DFT results

| formula | symmetry | case | lab value | theory | remark | result |
|---|---|---|---|---|---|---|
| AuZn2 | I4/mmm | on the lattice of AuCu2 | - | DFT (PBEsol) | - | avg. NN distance rNN 2.559 Å; average of the 14 shortest interatomic distances from the Zn site 2.754 Å |
| Sn2MnO4 | Fmmm, #69 | - | - | DFT (PBEsol) | - | mass per unit volume 6.807 g/cc; avg. NN distance rNN 2.052 Å; cell length a 5.273 Å; lattice parameter b 5.281 Å; c-axis length 12.48 Å; average of the 9 shortest interatomic distances from the Sn site 2.615 Å |
| cubic CsPbCl3 | Pm-3m | - | - | PET-OMat-S (machine-learned potential) | - | ΔEf -1.70 eV/atom |
| RuNiAl3 | I4mm, #107 | at 5 GPa | - | PW91 | - | DOS within ~0.2 eV of EF 0.314 states/eV per atom |
| NaLiTa2O4 | P-3m1 | +1.6% biaxial strain in the (0001) plane | - | DFT (PBE) | - | ΔE vs. the undeformed cell 8.024 meV/atom; mean in-plane stress σ∥ (positive = tensile) 7.638 GPa |
| Co3NiSi8 | Pm-3m, #221 | - | - | PET-OMat-S (machine-learned potential) | - | Voigt–Reuss–Hill shear modulus 59.08 GPa; Young's modulus (Voigt–Reuss–Hill average) 157.9 GPa; C11 218.1 GPa; C12 131.4 GPa; C44 72.73 GPa |
| Sc2YAlO6 | R3, #146 | - | - | GW (G₀W₀@PBE) | - | calculated Eg 6.59 eV |
| TiBr3 | - | sheet, +1.5% uniaxial strain along a shortest lattice vector, other dimensions held | - | r2SCAN meta-GGA | - | magnetic moment per atom 0.25 μB per atom |
| Tl3V5O14 | P31m | - | volume 15.29 Å³/atom (296 K, diffraction) | PBE+U | - | average volume per atom 16.9 Å3/atom |
| WMoN2 | P3m1 | - | - | DFT (PBE) | without LO-TO splitting | ω_max(Γ) 711 cm-1 |
| indium monotelluride | P-6m2, #187 | -1.5% biaxial strain in the (0001) plane | unstrained InTe (tetragonal, I4/mcm): electron mass 0.09 m_e | PBE+D3(BJ) | doubtful | me* 0.34 mₑ |
| BaCuO2 | Cmcm | - | - | LDA+U | - | DOS within ~0.2 eV of EF 0.170 states/eV per atom |
| FeCoO2 | P4/mmm, #123 | -0.75% biaxial strain in the (001) plane | - | DFT (PBEsol) | not the ground state | lattice strain perpendicular to the (001) planes 0.829 % |
| SnGe2SiO8 | Pmmm | -1.5% biaxial strain in the (001) plane | - | rigid-ion Morse (force field) | - | ΔE vs. the undeformed cell 9.734 meV/atom; mean in-plane stress σ∥ (positive = tensile) -10.97 GPa |
| HfZrCN | Pm, #6 | +2% uniaxial strain along [010] | - | PET-OMat-S (machine-learned potential) | - | ΔE vs. the undeformed cell 5.721 meV/atom; longitudinal stress in uniaxial tension (+) or compression (−) 7.376 GPa |
| CoMoS2Se2 | - | free-standing 2D crystal, +1.5% uniaxial strain in its plane, at right angles to a shortest lattice vector | - | DFT (PBEsol) | - | magnetic moment per atom 0.16 μB per atom |